First-principles data

[optB88-vdW] Eu3S4 in I-43d: formation energy from the elements = -2.14 eV/atom
[BEEF-vdW] C14 HfMn2: a-axis lattice constant = 4.982 angstrom, lattice parameter c = 8.115 angstrom [experimental value: a = 4.995, c = 8.213 Å (diffraction)]
[RPBE] B2 InPd: sound velocity, longitudinal = 3.62 km/s, transverse acoustic velocity = 1.59 km/s, Debye temperature θ_D = 199 K
[DFT (PBE)] empressite (AgTe): average volume per atom = 27.3 Å³/atom [experimental value: volume 25.74 Å³/atom (diffraction)]
[DFT (r2SCAN)] kalininite (Cr2S4Zn): cohesive energy per atom = 3.96 eV/atom
[an optimally tuned hybrid with spin-orbit coupling] CdSe4SnTl2 in I-42m, at the r2SCAN+rVV10 geometry: computed bandgap = 1.06 eV [experimental value: band gap 1.39 eV (optical)]
[revPBE] AlB2-type B2V in P6/mmm: a-axis lattice constant = 3.008 angstrom, lattice parameter c = 3.041 angstrom [experimental value: a = 3.006, c = 3.056 Å]
[revTPSS] Cu2InMn in Fm-3m: spin magnetic moment of Mn = 3.62 Bohr magnetons
[r2SCAN+D3] CeRu2Si2 in I4/mmm: average volume per atom = 16.9 Å³/atom [experimental value: volume 17.15 Å³/atom (diffraction)]
[DFT-LDA] orthorhombic Ru2Si3: computed E_g^dir = 0.53 eV [experimental value: band gap 0.7 eV (orthorhombic, bulk sample, from intrinsic conduction, high-temperature resistivity)]
[hybrid DFT (HSE06)] cubic MoNa2O4: computed bandgap = 6.13 eV [experimental value: optical gap 4.57 eV (absorption edge from [F(R)hv]^2 plot, UV-Vis diffuse reflectance)]
[MS2] perovskite F3KMg: formation energy from the elements = -3.29 eV/atom
[hybrid DFT (HSE06)] CaFeSi2O6 in C2/c, on the r2SCAN+U structure (remark: on the structure from r²SCAN+U, of the electrons alone, at long wavelengths): index of refraction = 1.73, double refraction = 0.0289 [experimental value: refractive index 1.73 (hedenbergite (clinopyroxene), at 589 nm, anisotropic crystal), size of the birefringence 0.025 (hedenbergite, single crystal, at 589 nm, natural mineral, gamma minus alpha)]
[rev-vdW-DF2] Ga2GeS6Sn in Fdd2: computed bandgap = 1.17 eV
[r2SCAN with spin-orbit coupling] ClO8Pb2Se2V in P2_1, at the r2SCAN geometry: computed bandgap = 1.61 eV [experimental value: ClO8Pb2Se2V (monoclinic): band gap 2.41 eV]
[DFT (PBEsol)] L12 Rh3Sc: formation energy from the elements = -0.59 eV/atom [experimental value: formation enthalpy -207 kJ/mol (give or take 0.015, by direct synthesis calorimetry)]
[DFT (PBE)] natisite-type GeLi2O5Ti: a-axis lattice constant = 6.653 angstrom, lattice parameter c = 4.537 angstrom [experimental value: a = 6.611, c = 4.437 Å (X-ray powder diffraction)]
[PBE0] rutile O2Pb: computed E_g^dir = 0.99 eV
[SCAN] Bi6Cu3IS10 in Pnma: formation energy from the elements = -0.29 eV/atom
[MS2] Li2In2SiS6 in Cc: a-axis lattice constant = 12.142 angstrom, b-axis lattice constant = 7.051 angstrom, lattice parameter c = 12.101 angstrom, unit cell parameter beta = 109.94 deg [experimental value: a = 12.074, b = 7.022, c = 12.08 Å (single crystal, 296 K, single-crystal diffraction, on the paper's own axes)]
[vdW-DF-cx] SrGeO3 in Pm-3m: bulk elastic modulus = 178 GPa [experimental value: bulk modulus 203 GPa (powder, synchrotron X-ray diffraction at 22-55 GPa)]
[HSE06+D3] Ba3Bi2O9Te in P-3c1: computed E_g^dir = 3.20 eV
[HSE06 with spin-orbit coupling] chalcopyrite AlCuS2 in I-42d, at the r2SCAN geometry: computed bandgap = 3.16 eV [experimental value: band gap 3.58 eV (single crystal, A exciton series limit, low temperature, exciton reflectivity)]
[BEEF-vdW] GdPt2 in Fd-3m: average volume per atom = 19.6 Å³/atom [experimental value: volume 18.54 Å³/atom (diffraction)]
[B3LYP] NaO10Te4Y in P4_2/nbc, at the r2SCAN geometry: computed E_g^dir = 4.92 eV
[rVV10] rock salt AgCl in Fm-3m: G_iso = 8.58 GPa, tensile modulus (isotropic) = 24.4 GPa, aggregate Poisson's ratio = 0.420, C11 = 72.4 GPa, C12 = 40.2 GPa, C13 = 40.2 GPa [experimental value: shear modulus 7.1 GPa, Young's modulus 20 GPa, Poisson's ratio 0.41 (cerargyrite), C11 59.6 GPa (cubic, single crystal, 298 K), C12 36.2 GPa (NaCl type, single crystal, 298 K)]
[DFT (PBEsol)] Rh2SnV in I4/mmm: net spin moment = 0.29 μB per atom
[BLYP] natalyite (NaO6Si2V): average volume per atom = 11.3 Å³/atom [experimental value: volume 10.70 Å³/atom (diffraction)]
[hybrid DFT (HSE06)] rock-salt EuSe in Fm-3m: static k value = 13.0 [experimental value: static permittivity 9.4]
[r2SCAN+D3] CHf2Sn MAX phase in P6_3/mmc: average volume per atom = 17.1 Å³/atom
[hybrid DFT (HSE06)] antigorite (H62Mg48O147Si34): formation energy from the elements = -2.36 eV/atom [experimental value: formation enthalpy -70942 kJ/mol (antigorite, 298 K, natural sample A, slight iron content, drop solution calorimetry)]
[r2SCAN+D4] hcp Gd: C33 = 79.3 GPa, C44 = 23.2 GPa, C66 = 25.1 GPa [experimental value: C33 71.23 GPa (quoted from Palmer), C44 20.8 GPa (hexagonal, single crystal, 298 K)]